Task: estimate the DFT-PBEsol result for CdMnS2 (space group #8) (ε_[010] = -1.6%, uniaxial).
Answer: V/N 22.2 Å³/atom

Q: What does DFT-PBEsol give for In3AlP2Sb2 (space group #160) (ε_[11-20] = +1%, uniaxial)?
A: The V/N is 28.6 Å³/atom.

Q: What does DFT-PBE give for L10 CoPt (space group #123) (P = 3 GPa)?
A: The magnetization M is 1.10 μB/atom.
In experiments on CoPt (P4/mmm) at ambient pressure, the net moment is 1.2 μB/atom.

Task: estimate the SevenNet-l3i5 (machine-learned potential) result for copper indium oxide (space group #99) (remark: doubtful: it includes the strain energy of another functional's geometry).
Answer: ΔH_f -0.73 eV atom⁻¹

Q: What does AM05 give for Heusler LiPd2Ge (space group #225)?
A: The bulk modulus K is 141 GPa.

Task: estimate the PET-OMat-S (machine-learned potential) result for TaNbO5 (space group Pm).
Answer: V/N 14.3 Å³/atom

Q: What does DFT (r2SCAN) give for Pd2Ni2SiGe3 (space group #6) (uniaxially strained by +3% along [100], zero transverse strain)?
A: The calculated bandgap energy is 0.00 eV.

Q: What does DFT-PBEsol give for B1 caesium iodide?
A: The average electron effective mass is 0.34 m_0.
Experimentally, CsI (CsCl type, Pm-3m) has an electron mass of 0.96 m_e (polaron mass).

Task: estimate the optB88-vdW result for CSiO4 (space group #187).
Answer: calculated minimum direct band gap 5.387 eV

Task: estimate the vdW-DF-cx result for Cd3ZnTe2Se2 (space group #38) (ε_[001] = -3.6%, uniaxial).
Answer: V/N 29.4 Å³/atom

Q: What does DFT-PBEsol give for BaAl2HfO6 (space group #123) (P = 10 GPa)?
A: The V/N is 9.9 Å³/atom.

Q: What does DFT-PBEsol give for VFeNi6 (space group Fm-3m)?
A: The magnetization M is 0.61 μB/atom.